GaIr<sub>3</sub>Ti<sub>2</sub> [P4/mmm] by PBEsol (remark: without LO-TO splitting) -> highest-frequency Γ mode without LO–TO splitting 271 cm-1
Sn<sub>2</sub>VS<sub>2</sub>Se<sub>4</sub> [P3m1], keeping the TaSn<sub>2</sub>S<sub>2</sub>Se<sub>4</sub> lattice by rVV10 -> lowest ω<sub>opt</sub>(Γ) (< 0 if imaginary) -118.3 cm-1
NiGe [P4/nmm], -1.5% biaxial strain in the (110) plane by rVV10 -> volume per atom 14 Å^3/atom [experimental value: unstrained NiGe (Pnma): volume 13.40 Å³/atom (diffraction)]
Ga<sub>4</sub>N<sub>3</sub>As [P3m1] by GFN1-xTB (tight binding) -> lowest ω<sub>opt</sub>(Γ) (< 0 if imaginary) 39.73 cm-1
LiCuGa2SeS3 [Cm] by PBEsol -> bulk modulus B 64 GPa
Mg2SrBr6 [P-62m] by PBEsol -> CBM effective mass 0.25 m_e
TaNbCo2SiGe [I-4] by HSE06 -> highest Γ-point phonon frequency of the simulation cell 375.0 cm-1, mixing enthalpy with respect to P-4m2 TaNbCo<sub>2</sub>Si<sub>2</sub> and P-4m2 TaNbCo<sub>2</sub>Ge<sub>2</sub> -0.853 meV/atom
ZrHfN<sub>2</sub>O [I4mm] by WC -> formation enthalpy -2.4 eV per atom
Rh<sub>2</sub>Ru<sub>4</sub>MoTa [P4/mmm] by PBEsol -> DOS within ~0.2 eV of E<sub>F</sub> 0.868 states/eV per atom, G<sub>VRH</sub> 166.9 GPa, aggregate Young's modulus Y (VRH) 424.2 GPa, single-crystal elastic constant C11 560.1 GPa, single-crystal elastic constant C12 128.8 GPa, single-crystal elastic constant C13 239.4 GPa
CdPb<sub>3</sub>Se<sub>4</sub> [C2/m] by r2SCAN (remark: without LO-TO splitting) -> highest-frequency Γ mode without LO–TO splitting 152 cm-1
CuAu2Ag6Sn3 [C2/m] by HSE06 -> DOS within ~0.4 eV of E<sub>F</sub> 0.268 states/eV per atom, highest Γ-point phonon frequency of the simulation cell 150.3 cm-1
VHgCdO<sub>4</sub> [Cm] by r2SCAN -> formation enthalpy -1.6 eV per atom
TiNH [F-43m], under +1.5% shear between [001] and [110] by PET-OMat-S (machine-learned potential) (remark: without LO-TO splitting) -> highest-frequency Γ mode without LO–TO splitting 1130 cm-1
TiZr<sub>2</sub>TaN<sub>4</sub> [Cmmm] by PBEsol -> bulk modulus B 288 GPa
Pt2RhAl [P4/mmm] by PBEsol -> volume per atom 14 Å^3/atom
PdAg<sub>3</sub>Ta<sub>2</sub> [Pm] by PBEsol -> bulk modulus B 184 GPa
Ga<sub>2</sub>Ti<sub>3</sub>HfN<sub>2</sub> [P3m1] by r2SCAN -> DOS within ~0.2 eV of E<sub>F</sub> 0.374 states/eV per atom
InTa<sub>3</sub> [Pm-3n] by MS-PBEl -> volume per atom 18 Å^3/atom
CaOF [C2/m] by LDA (remark: doubtful) -> direction-averaged hole mass m<sub>h</sub> (harmonic mean) 7.575 m_e
MgWO4 [Cmcm] by PET-OMAD-S (machine-learned potential) -> bulk modulus B 57 GPa [experimental value: MgWO4 (P2/c): bulk modulus 144 GPa (single crystal, high-pressure single-crystal diffraction of Macavei and Schulz)]
Ag<sub>2</sub>LaKI<sub>6</sub> [R3] by PET-OMAD-S+D3(BJ) (machine-learned potential) (remark: without LO-TO splitting) -> highest-frequency Γ mode without LO–TO splitting 137 cm-1
NbIrCo [P63/mmc], +3.6% uniaxial strain along [11-20] by LDA (VWN) -> DOS within ~0.2 eV of E<sub>F</sub> 0.814 states/eV per atom
TiRhNi2 [P4/mmm] by PBEsol -> volume per atom 12 Å^3/atom
Al<sub>2</sub>GaB<sub>2</sub>P<sub>5</sub> [R3m] by PBEsol -> formation enthalpy -0.2 eV per atom